crystal & symmetry & case & theory & result & expt. \\
\hline
SrCrGa3 & #11 & - & GGA-PBE & cell parameter a 6.212 Å; b 6.106 Å; cell length c 6.316 Å; conventional unit-cell parameter β 116.3 deg & - \\
Sn2GeSi & #156 & - & GGA-PBE & cell parameter a 4.326 Å; cell length c 7.125 Å; crystal density 4.861 g cm⁻³; average nearest-neighbor distance ⟨dNN⟩ 2.648 Å & - \\
CdZn7Te8 & #160 & biaxial ε∥ = +1%, (0001) plane & GGA-PBE & cell parameter a 4.450 Å; cell length c 86.06 Å; crystal density 5.369 g cm⁻³; average nearest-neighbor distance ⟨dNN⟩ 2.687 Å; min. Te–1NN distance 2.670 Å; maximum distance from Te to its first-shell neighbors 2.848 Å & - \\
Zn3CdSn2O8 & #6 & - & GGA-PBEsol & cell parameter a 5.323 Å; b 3.280 Å; cell length c 9.623 Å; crystal density 6.662 g cm⁻³; average nearest-neighbor distance ⟨dNN⟩ 1.992 Å; conventional unit-cell parameter β 90.81 deg & - \\
Tl2As2SnS6 & P-3 & - & GGA-PBE & cell parameter a 6.766 Å; cell length c 7.494 Å; crystal density 4.861 g cm⁻³; average nearest-neighbor distance ⟨dNN⟩ 2.480 Å; min. Tl–1NN distance 3.216 Å; maximum distance from Tl to its first-shell neighbors 3.578 Å & a = 6.706 Å (single crystal, 293 K, single-crystal X-ray diffraction), density = 5.24 g/cm³ (erniggliite, X-ray density) \\
TiSnSSe3 & - & 2D form & r²SCAN & cell parameter a 3.648 Å; b 6.473 Å; average nearest-neighbor distance ⟨dNN⟩ 2.541 Å; thickness t measured between outermost atomic centres 3.103 Å; min. S–1NN distance 2.413 Å; maximum distance from S to its first-shell neighbors 2.590 Å & - \\
SrMnCoAs2 & #119 & - & GGA-PBEsol & cell parameter a 3.893 Å; cell length c 11.80 Å; crystal density 6.524 g cm⁻³; average nearest-neighbor distance ⟨dNN⟩ 2.503 Å; min. As–1NN distance 2.322 Å; maximum distance from As to its first-shell neighbors 2.322 Å & - \\
orthorhombic silicon diselenide & - & - & r2SCAN+D3(BJ) & cell parameter a 5.930 Å; b 9.706 Å; cell length c 5.837 Å; crystal density 3.678 g cm⁻³; average nearest-neighbor distance ⟨dNN⟩ 2.281 Å & a = 5.76, b = 6.03, c = 9.76 Å (diffraction, on the paper's own axes), density = 3.65 g/cm³ \\
HfGeO4 & P-4m2 & at 4 GPa & GGA-PBE & cell parameter a 3.438 Å; cell length c 5.403 Å; crystal density 8.193 g cm⁻³; average nearest-neighbor distance ⟨dNN⟩ 1.950 Å; min. Ge–1NN distance 1.922 Å; maximum distance from Ge to its first-shell neighbors 1.922 Å & - \\
GeSb2S2Te2 & Imm2 & - & GGA-PBE & cell parameter a 5.657 Å; b 6.039 Å; cell length c 11.87 Å; crystal density 5.207 g cm⁻³; average nearest-neighbor distance ⟨dNN⟩ 2.611 Å & - \\
ZrTiSe4 & #115 & under 2 GPa & GGA-PBEsol & cell parameter a 4.467 Å; cell length c 6.450 Å; crystal density 5.870 g cm⁻³; average nearest-neighbor distance ⟨dNN⟩ 2.600 Å; min. Se–1NN distance 2.568 Å; maximum distance from Se to its first-shell neighbors 3.351 Å & - \\
Cs2LiAsI6 & P4/mmm & +1% biaxial strain in the (001) plane & GGA-PBEsol & cell parameter a 5.761 Å; cell length c 11.87 Å; crystal density 4.677 g cm⁻³; average nearest-neighbor distance ⟨dNN⟩ 3.060 Å; min. Li–1NN distance 2.880 Å; maximum distance from Li to its first-shell neighbors 3.126 Å & - \\
LaLuAl2O6 & #121 & biaxial ε∥ = -0.75%, (001) plane & GGA-PBE & cell parameter a 5.253 Å; cell length c 7.606 Å; crystal density 7.339 g cm⁻³; average nearest-neighbor distance ⟨dNN⟩ 2.001 Å; min. Al–1NN distance 1.901 Å; maximum distance from Al to its first-shell neighbors 1.908 Å & - \\
tin dioxide (SnO2) & #87 & - & GGA-PBE & cell parameter a 10.81 Å; cell length c 3.233 Å; crystal density 5.296 g cm⁻³; average nearest-neighbor distance ⟨dNN⟩ 2.085 Å; min. Sn–1NN distance 2.075 Å; maximum distance from Sn to its first-shell neighbors 2.143 Å & SnO2 (tetragonal, P42/mnm): density = 7 g/cm³ \\
HfZr2S6 & #164 & biaxial ε∥ = -4.5%, (0001) plane & GGA-PBEsol & cell parameter a 4.475 Å; cell length c 9.961 Å; crystal density 5.319 g cm⁻³; average nearest-neighbor distance ⟨dNN⟩ 2.606 Å; min. Zr–1NN distance 2.618 Å; maximum distance from Zr to its first-shell neighbors 2.685 Å & - \\
Sc5Al2N7 & #166 & biaxial ε∥ = +0.5%, (0001) plane & GGA-PBE & cell parameter a 3.130 Å; cell length c 53.24 Å; crystal density 4.156 g cm⁻³; average nearest-neighbor distance ⟨dNN⟩ 2.199 Å; min. N–1NN distance 2.128 Å; maximum distance from N to its first-shell neighbors 2.236 Å & - \\
Hg4S2SeTe & P3m1 & -1% biaxial strain in the (11-20) plane & GGA-PBE & cell parameter a 4.383 Å; cell length c 28.64 Å; crystal density 7.402 g cm⁻³; average nearest-neighbor distance ⟨dNN⟩ 2.644 Å; min. S–1NN distance 2.570 Å; maximum distance from S to its first-shell neighbors 2.660 Å & - \\
In2Ga5As2Sb5 & Cm & -0.5% biaxial strain in the (100) plane & GGA-PBEsol & cell parameter a 18.78 Å; b 4.295 Å; cell length c 10.52 Å; crystal density 5.628 g cm⁻³; average nearest-neighbor distance ⟨dNN⟩ 2.579 Å; min. Ga–1NN distance 2.465 Å & - \\
monoclinic NaOH & P21/m & -3% uniaxial strain along [100] & GGA-PBE & cell parameter a 3.333 Å; b 3.445 Å; crystal density 1.998 g cm⁻³; average nearest-neighbor distance ⟨dNN⟩ 1.429 Å; min. Na–1NN distance 2.342 Å; maximum distance from Na to its first-shell neighbors 2.422 Å & unstrained NaOH (Cmcm): density = 2.03 g/cm³ \\
MgZnSn2O6 & R3 & - & GGA-PBEsol & cell parameter a 5.290 Å; cell length c 14.09 Å; crystal density 6.172 g cm⁻³; average nearest-neighbor distance ⟨dNN⟩ 2.035 Å; min. Sn–1NN distance 2.032 Å; maximum distance from Sn to its first-shell neighbors 2.147 Å & - \\
Cu2GaAlO4 & #164 & - & GGA-PBE & cell parameter a 2.951 Å; cell length c 11.50 Å; crystal density 5.510 g cm⁻³; average nearest-neighbor distance ⟨dNN⟩ 1.902 Å & - \\
Sn3C2Ge & #186 & biaxial ε∥ = -2.25%, (0001) plane & r²SCAN & cell parameter a 3.699 Å; cell length c 19.38 Å; crystal density 6.548 g cm⁻³; average nearest-neighbor distance ⟨dNN⟩ 2.260 Å; min. Sn–1NN distance 2.197 Å; maximum distance from Sn to its first-shell neighbors 2.243 Å & - \\
WMoTe4 & #164 & - & rev-vdW-DF2 & cell parameter a 3.535 Å; cell length c 28.18 Å; crystal density 8.607 g cm⁻³; average nearest-neighbor distance ⟨dNN⟩ 2.734 Å & - \\
Ba2TiSnO6 & P4/mmm & +1.2% biaxial strain in the (001) plane & GGA-PBEsol & cell parameter a 4.108 Å; cell length c 8.025 Å; crystal density 6.586 g cm⁻³; average nearest-neighbor distance ⟨dNN⟩ 2.174 Å; min. O–1NN distance 1.935 Å; maximum distance from O to its first-shell neighbors 2.077 Å & - \\